DFT results

crystal; symmetry; case; functional; remark; result; measured
YInHfTe5; P21/c, #14; -; r2SCAN+rVV10; -; V/N 33.6 A^3/atom; -
FeSiO3; Pbca; -; r2SCAN+U; -; "crystallographic density Dx 3.97 g/cm^3; signed distance to the hull of all other phases (positive above) 0 meV atom⁻¹"; density = 3.99 g/cm³ (orthoferrosilite, 298 K)
LiAgFe2S4; Pc, #7; -; r²SCAN; -; "modulus of rigidity (G) 17 GPa; elastic modulus 45 GPa"; -
Ba3Sc2P4; Pnma, #62; -; r²SCAN; -; "crystallographic density Dx 3.74 g/cm^3; signed distance to the hull of all other phases (positive above) 48 meV atom⁻¹; cohesive energy per atom 4.48 eV atom⁻¹"; -
Zn3GaN3; R3m, #160; -; HSE06; -; theoretical band gap 0.95 eV; -
Li2Ti5Se8; C2/m, #12; -; r²SCAN; -; "maximum magnetic moment on an individual atom 1.08 Bohr magnetons; μ0M 0.00 T; Fermi-level spin polarization magnitude 0.00 %; energy of the lowest non-ferromagnetic order relative to the ferromagnetic state -5.7 meV per magnetic atom"; -
BaCdInBi2; R-3m, #166; -; r2SCAN+rVV10; -; "crystallographic density Dx 7.28 g/cm^3; signed distance to the hull of all other phases (positive above) 10 meV atom⁻¹; cohesive energy per atom 2.79 eV atom⁻¹; DOS at the Fermi level 0.03 per eV per atom"; -
MgVSiO4; Cmcm, #63; -; r²SCAN; -; "crystallographic density Dx 3.71 g/cm^3; signed distance to the hull of all other phases (positive above) 91 meV atom⁻¹; cohesive energy per atom 5.96 eV atom⁻¹"; -
AcS2; P21/c, #14; -; r²SCAN; -; V/N 25.6 A^3/atom; -
SbTe3; Im-3m, #229; non-spin-polarized; r2SCAN+rVV10; -; "crystallographic density Dx 6.68 g/cm^3; cohesive energy per atom 2.54 eV atom⁻¹; DOS at the Fermi level 0.533 per eV per atom"; -
FeSb3O6; R3c, #161; -; r2SCAN+U+rVV10; -; heat of formation -1.43 eV atom⁻¹; -
CsRbKAuPb3Sn; Pmn21; (001) surface; r2SCAN+rVV10; -; surface energy per unit area 0.29 J/m2; -
Pd2Au2MoTe5; P-1, #2; non-spin-polarized; r2SCAN+rVV10; -; heat of formation -0.21 eV atom⁻¹; -
LiScGeS4; Pnma; -; G0W0@r2SCAN, before the exciton; -; theoretical QP gap Eg (G₀W₀, no e–h interaction) 3.29 eV; -
hcp cobalt; P63/mmc, #194; -; r²SCAN; -; V/N 10.6 A^3/atom; volume = 11.08 Å³/atom (diffraction)
Tc2Al; I4/mmm, #139; (105) slab; r²SCAN; -; surface energy per unit area 2.97 J/m2; -
NbV2O6; Cc, #9; -; r2SCAN+U; -; "crystallographic density Dx 4.52 g/cm^3; signed distance to the hull of all other phases (positive above) 32 meV atom⁻¹"; -
KAlSi; P4/nmm, #129; -; r²SCAN; -; bulk modulus K 27 GPa; -
As2Te3; P21/c; -; r2SCAN+D4; -; total magnetic moment per atom 0.00 Bohr magnetons per atom; -
GaSnTe; R-3m, #166; -; r2SCAN+rVV10; -; heat of formation -0.20 eV atom⁻¹; -
Cu3SF; R32; -; r2SCAN+rVV10; -; V/N 14.2 A^3/atom; -
Lu4FeVO10; P1, #1; -; r2SCAN+U; -; heat of formation -3.25 eV atom⁻¹; -
CuNi3O4; I4/mmm, #139; -; r2SCAN+U; -; total magnetic moment per atom 0.00 Bohr magnetons per atom; -
PdSeO3 (palladium selenite); P21/m, #11; -; r2SCAN+rVV10; -; bulk modulus K 30 GPa; -
CdCr2Te2; P-4m2, #115; -; r²SCAN; -; "maximum magnetic moment on an individual atom 3.95 Bohr magnetons; μ0M 0.01 T; Fermi-level spin polarization magnitude 13 %"; -
Mo3C2H; P63/mmc, #194; -; PBEsol; -; "modulus of rigidity (G) 220 GPa; elastic modulus 542 GPa"; -
Al2ZrO5; Pbam, #55; -; HSE06; -; "theoretical minimum direct energy gap 4.27 eV; theoretical band gap with SOC 4.27 eV"; -
Sb2SiS5; I4mm; -; r2SCAN+rVV10; -; "crystallographic density Dx 3.54 g/cm^3; signed distance to the hull of all other phases (positive above) 218 meV atom⁻¹; cohesive energy per atom 3.49 eV atom⁻¹"; -
BiSbSe4; C2/m, #12; -; r2SCAN+rVV10; -; heat of formation -0.29 eV atom⁻¹; -
Ba3Zn3Bi4; I-43d, #220; -; r²SCAN; -; "crystallographic density Dx 7.69 g/cm^3; signed distance to the hull of all other phases (positive above) 47 meV atom⁻¹; cohesive energy per atom 2.64 eV atom⁻¹"; -
LaCu3Sb2; P4/nmm, #129; -; r2SCAN+rVV10; -; heat of formation -0.50 eV atom⁻¹; -
Cu2Fe3CrO8; P2221, #17; (100) slab; r²SCAN; may be polar; surface energy per unit area 1.56 J/m2; -